band alignment in G0W0 (on r²SCAN's bands) run on zirconium nitride bromide in R-3m, #166, (0001) slab finished: ionisation energy of the most stable surface (G₀W₀) = 7.14 eV, EA (G0W0) = 4.54 eV
DFT-PBEsol run on GaIn3As3Sb structure under an imposed strain of +1% finished: excess energy over the binary phases = 36.0 meV/atom
DFT-r2SCAN run on Ti8CN4 in P-4m2, #115 finished: volume = 12 Å^3/atom
DFT-r2SCAN run on PrMgGe in P4/nmm finished: formation energy = -0.7 eV per atom
DFT-PBEsol run on lithium beryllium silicate in I-4, #82 finished: volume = 9 Å^3/atom [experiment: Li2BeSiO4 (Pc): volume 8.88 Å³/atom (diffraction)]
HSE06+D3 run on GaAlS3 in C2/m finished: formation energy = -1.0 eV per atom
DFT-r2SCAN run on Ca2MnCoSi2 in P-4m2, #115 (remark: the magnetic order is undecided) finished: highest magnetic moment on any atom = 3.32 μ_B, magnetization = 0.21 T, abs(P(EF)) = 52 %
r²SCAN+rVV10 run on HfO(TeO3) in P2_1/c, #14, (100) slab finished: ionization potential (semilocal DFT) = 5.81 eV, semilocal EA = 1.83 eV
DFT-r2SCAN run on Pt2BeAl in Fm-3m, #225, (111) slab finished: work function = 4.8 eV
r²SCAN+rVV10 run on NbOCl2F in Cmcm, #63, (100) slab finished: ionization potential (semilocal DFT) = 8.47 eV, semilocal EA = 6.58 eV
DFT-r2SCAN run on ScTaC2 in R-3m, (10-14) surface finished: surface energy per unit area = 1.6 J/m2
DFT-r2SCAN run on PrOsGe in P4/nmm, #129 finished: formation energy = -0.5 eV per atom
DFT-r2SCAN run on TaCo2Ni in C2/m finished: highest magnetic moment on any atom = 1.07 μ_B, magnetization = 0.32 T, abs(P(EF)) = 24 %, energy gain of the FM state over the most stable alternative spin configuration = 16 meV per magnetic atom
learned potential, on a structure that it relaxed and DFT didn't run on Ir2ZnB2 in I4/mmm, (001) surface finished: E_ads(C) from an ML potential on its own relaxed geometry without DFT relaxation = 2.31 eV, ML-potential ΔE_ads(CH3) on the ML-relaxed, not DFT-relaxed, structure = -0.41 eV, E_ads(C) − E_ads(CH3) (ML potential energies and geometry, not DFT-relaxed) = 2.72 eV
DFT-r2SCAN run on Zn3AsI3 in Cmc2_1, #36 finished: calculated density = 4.96 g/cm3, energy above the convex hull of competing phases = 6 meV/atom, cohesive energy Ec = 2.12 eV per atom
DFT-r2SCAN run on LiRuSn2 in Fm-3m, #225 finished: formation energy = -0.2 eV per atom
DFT-r2SCAN run on GdCo4P4 in P4/mmm, #123 finished: formation energy = -0.7 eV per atom
DFT-PBE run on BaYPb in Pnma finished: calculated density = 6.39 g/cm3, energy above the convex hull of competing phases = 101 meV/atom, cohesive energy Ec = 3.45 eV per atom, DOS at the Fermi level = 0.64 per eV per atom
DFT-r2SCAN run on ReSiB2P3 in P6_3mc, #186, (11-22) slab (remark: may be polar) finished: surface energy per unit area = 2.1 J/m2
r²SCAN+rVV10 run on uranyl dibromide in Cmce, #64 finished: calculated density = 5.22 g/cm3, energy above the convex hull of competing phases = 119 meV/atom, cohesive energy Ec = 5.18 eV per atom
Our DFT code (r²SCAN, Freysoldt) run on isolated Ti center in HfO2:Ti for Δμ(O) = −3 eV (remark: Fermi level 2 eV below the conduction edge) finished: energy cost of forming the defect = 0.229 eV
r²SCAN+rVV10 run on K2BaO2 in R-3m finished: formation energy = -1.8 eV per atom
Our DFT code (PBE) run on Rh3Ru/Ru/Ir(111) at +2% strain finished: εd = -1.95 eV, minimum exchange energy with the second layer = 0.44 eV, OH scaling-relation residual = -0.04 eV, oxygen reduction overpotential = 1.52 V
VASP (mBJ) run on AlGaAs2 (0.7 µm, 5e15 cm⁻³ doping) finished: reverse breakdown voltage = 30.5 V, Eth for electron-initiated impact ionization = 3.13 eV